DFT results

- Ti2NiLi5 (I4/mmm): MACE-MPA-0 (machine-learned potential) formation energy from the elements 0.21 eV per atom
- Ir12Co2Ni (I4/m): DFT (r2SCAN) near-Fermi-level density of states (DOS, window half-width ≈ 0.4 eV) 0.936 states/eV per atom, spin polarization near the Fermi level -10.46 %, maximum atom-resolved spin moment 1.987 Bohr magnetons
- Ti4HfSiN2 (P-6m2): WC near-Fermi-level density of states (DOS, window half-width ≈ 0.2 eV) 0.662 states/eV per atom
- C18H10Cl2O2S2 (P-1), pressurized to 2 GPa: r2SCANh computed direct band gap 1.911 eV [measured: C18H10Cl2O2S2 (P-1) at ambient pressure: optical gap 2.08 eV (295 K, optical spectroscopy)]
- LaSnHfAs3 (P21/m): PET-MAD-S 1.6 (machine-learned potential) formation energy from the elements -0.94 eV per atom
- Co4NiCu3 (R-3m): LDA+SOC near-Fermi-level density of states (DOS, window half-width ≈ 0.2 eV) 1.217 states/eV per atom, maximum atom-resolved spin moment 1.501 Bohr magnetons, largest absolute orbital contribution to an atom's magnetic moment 0.095 Bohr magnetons
- HfPdCu (I4mm), -1.5% equibiaxial strain in (110): HISS V/N 15.7 Å³ per atom
- Ni4Cu2InGa (I4/mmm), keeping the Pt4Cu2InGa lattice: DFT-PBEsol near-Fermi-level density of states (DOS, window half-width ≈ 0.2 eV) 0.420 states/eV per atom, maximum atom-resolved spin moment 0.000 Bohr magnetons
- C10H14O4Pt (P-1), pressurized to 1.5 GPa: r2SCAN+D3(BJ) (remark: doubtful) reciprocal of the direction-averaged inverse hole effective mass 1.753 m_0
- SiO2 (P212121), +1% biaxial strain in the (001) plane: DFT-PBEsol m_e* 0.55 m_0 [measured: SiO2 (amorphous): electron mass 0.5 m_e (film, tunnelling effective mass, thermally grown thin oxide, Fowler-Nordheim tunnelling)]
- tetragonal trizinc diphosphide, under uniaxial strain of +2.4% in the [001] direction: DFT (r2SCAN) lattice parameter a 7.978 angstrom, length of lattice vector c 11.59 angstrom, density 4.649 g/cm^3, mean distance to the closest neighbouring atom 2.346 angstrom, shortest P nearest-neighbour distance 2.316 angstrom, largest P–ligand distance in the first coordination shell 2.609 angstrom [measured: unstrained Zn3P2 (tetragonal, P42/nmc): a = 8.097, c = 11.45 Å, density 4.55 g/cm³ (286 K)]
- CsKPb2As2 (P3m1): DFT (r2SCAN) V/N 35.8 Å³ per atom